Computed values

Within optB88-vdW, PbSi$_{5}$C$_{2}$Ge$_{4}$ in Pm, #6 (at the lattice parameters of SnSi$_{5}$C$_{2}$Ge$_{4}$) (remark: doubtful) is found to have a DOS near E$_{F}$ (about ±0.4 eV) of 0.243 states/eV per atom.
In2PbP2 in Cmcm was studied in PET-OMAD-S (machine-learned potential), where its volume per atom equals 24.0 Å^3/atom.
ordered Mg$_{0.5}$Zn$_{0.5}$S$_{0.75}$Se$_{0.25}$ in P3m1, #156 (at the lattice parameters of Cd$_{2}$Zn$_{2}$S$_{3}$Se) was studied in PBEsol, where its G$_{VRH}$ equals 23.52 GPa, its Hill-averaged Young's modulus equals 61.24 GPa, its elastic tensor component C$_{11}$ equals 86.52 GPa, its elastic tensor component C$_{12}$ equals 38.06 GPa and its elastic tensor component C$_{13}$ equals 29.08 GPa.
Within AM05, Na$_{3}$Ag$_{2}$Cl$_{5}$ in C2/m, #12 (uniaxial strain ε = +0.75% along [001]) is found to have a volume per atom of 21.7 Å^3/atom.
ordered Ca$_{0.5}$Sr$_{0.5}$TaO$_{3}$ in P4/mmm, #123 was studied in MACE-MPA-0 (machine-learned potential), where its elastic tensor component C$_{44}$ equals 32.48 GPa, its Poisson's ratio ν$_{H}$ in the Hill approximation equals 0.353, its longitudinal acoustic velocity (polycrystalline average) equals 6.049 km/s, its transverse sound velocity v$_{t}$ of the polycrystalline aggregate equals 2.881 km/s and its θ$_{D}$^el equals 408.4 K.
NaLiSe2 in P3m1 was studied in PBEsol (remark: doubtful: the gap is so narrow that the bands may be inverted), where its electron effective mass m* equals 0.20 m_e.
Within HSE03, ordered Zr$_{0.25}$Ti$_{0.75}$N in Cmmm, #65 is found to have a computed E$_{g}$ of 0.00 eV.
Co$_{2}$Ni$_{3}$Si$_{10}$ in Immm, #71 (sheared by +2.25% between the [100] and [001] axes) was studied in PBE, where its avg. NN distance r$_{NN}$ equals 2.319 Å, its smallest first-neighbour distance of nickel equals 2.336 Å and its longest center-to-vertex distance in the Ni coordination polyhedron equals 2.355 Å.
Within PET-OMat-S (machine-learned potential), Pt$_{4}$Ni$_{2}$Ge$_{3}$ in Amm2, #38 is found to have a volume per atom of 14.9 Å^3/atom.
CoCuAl in Imma, #74 (at p = 12 GPa) was studied in MACE-MPA-0 (machine-learned potential), where its volume per atom equals 11.8 Å^3/atom.
ordered In$_{0.5}$GaAl$_{0.5}$O$_{3}$ in R3, #146 (-2.4% biaxial strain parallel to (0001)) was studied in PBEsol, where its computed E$_{g}$^dir equals 3.028 eV.
Within PET-OMat-S+D3(BJ) (machine-learned potential), ordered CuCl$_{0.25}$I$_{0.75}$ in Cm, #8 is found to have a volume per atom of 24.5 Å^3/atom.
Measurements on unstrained NaFeO2 (β, Pna21) find an ordered moment of 4.2 μB (for Fe, 290 K). Within AM05, NaFeO2 in C2/m (-1% biaxial strain in the (001) plane) is found to have a highest spin moment of any atom of 3.578 Bohr magnetons, a strain energy per atom of 1.801 meV atom⁻¹ and an average in-plane stress (σ$_{xx}$ + σ$_{yy}$)/2 (tensile > 0) of -2.905 GPa.
GeTiO$_{4}$ in F$\bar{4}$3m, #216 was studied in PBEsol (remark: doubtful), where its avg. NN distance r$_{NN}$ equals 1.748 Å.
vacancy-ordered double perovskite cesium hexachlorotellurate(IV) (under uniaxial strain of -1.5% in the [110] direction, other dimensions fixed) was studied in PBEsol, where its avg. NN distance r$_{NN}$ equals 2.787 Å, its smallest first-neighbour distance of cesium equals 3.637 Å and its longest center-to-vertex distance in the Cs coordination polyhedron equals 3.691 Å.
Within PET-OMat-S (machine-learned potential), MoGeSi in I4mm, #107 (+1.6% biaxial strain parallel to (001)) is found to have a volume per atom of 14.8 Å^3/atom.
Within SevenNet-l3i5 (machine-learned potential), SiSn in Pmm2 is found to have a volume per atom of 27.4 Å^3/atom.
In$_{2}$AlP$_{3}$ in P3m1, #156 (+1% biaxial strain parallel to (11$\bar{2}$0)) was studied in PBE (remark: doubtful), where its total (electronic + ionic) dielectric constant equals 13.2.
ordered Mg$_{0.4}$Cd$_{0.6}$Se$_{0.2}$Te$_{0.8}$ in Cm, #8 (uniaxial strain ε = -1.5% along [010]) was studied in PBE, where its volume per atom equals 33.8 Å^3/atom.
Measurements on ZrN (Fm-3m) find a volume of 11.99 Å³/atom (diffraction). rock-salt zirconium(III) nitride was studied in PBEsol, where its volume per atom equals 11.8 Å^3/atom.
Measurements on CaPd2Si2 (I4/mmm) find a = 4.22, c = 9.77 Å. Within PBEsol, CaPd$_{2}$Si$_{2}$ in I4/mmm, #139 is found to have a calculated density of 6.015 g/cm^3, an avg. NN distance r$_{NN}$ of 2.563 Å, a lattice constant a of 4.160 Å, a cell length c of 9.863 Å and a ⟨d$_{NN}$⟩ (Ca site, 16-fold coordination) of 3.200 Å.
Within PBEsol, MgCdZnO$_{3}$ in P3m1, #156 is found to have a volume per atom of 13.3 Å^3/atom.
Measurements on unstrained Cu2HgSnSe4 (I-42m) find a volume of 24.25 Å³/atom (diffraction). Within PBEsol+D3(BJ), kesterite-type Cu$_{2}$HgSnSe$_{4}$ (+1% biaxial strain parallel to (001)) is found to have a volume per atom of 24.4 Å^3/atom.
Si$_{8}$Ge$_{3}$C$_{3}$Sn$_{2}$ in P3m1, #156 (under uniaxial strain of +2% in the [0001] direction, other dimensions fixed) was studied in PBE, where its avg. NN distance r$_{NN}$ equals 2.215 Å, its smallest first-neighbour distance of carbon equals 1.895 Å and its longest center-to-vertex distance in the C coordination polyhedron equals 2.252 Å.
Sc2InGaO6 in R3 (+1% biaxial strain in the (11-20) plane) was studied in PBEsol, where its electron effective mass m* equals 0.46 m_e.
NbCu in R-3m was studied in PBEsol, where its volume per atom equals 14.8 Å^3/atom.
Within optB88-vdW, ZrMoN2 in P-6m2 is found to have a computed E$_{g}$ of 0.00 eV.
Within PBE, In3Ga3WO12 in R3 is found to have a volume per atom of 11.8 Å^3/atom.
PbSnO2 in P21/m was studied in HSE06@PBE, where its computed E$_{g}$^dir equals 2.747 eV.
ordered Al$_{0.2}$Sc$_{0.8}$N in R$\bar{3}$m, #166 was studied in PET-OMat-S (machine-learned potential), where its G$_{VRH}$ equals 139.3 GPa, its Hill-averaged Young's modulus equals 338.9 GPa, its elastic tensor component C$_{11}$ equals 397.3 GPa, its elastic tensor component C$_{12}$ equals 111.8 GPa, its elastic tensor component C$_{13}$ equals 85.89 GPa and its elastic tensor component C$_{33}$ equals 432.1 GPa.
HfZrTi2O8 in C2/m was studied in PBEsol, where its heat of formation equals -3.32 eV per atom.
Experimentally, BP (F-43m) has a smallest direct gap of 4.25 eV (film, photo- and electroreflectance). Within LDA (VWN), boron monophosphide in P$\bar{6}$m2, #187 (-2% biaxial strain parallel to (0001)) is found to have a computed E$_{g}$^dir of 0.648 eV.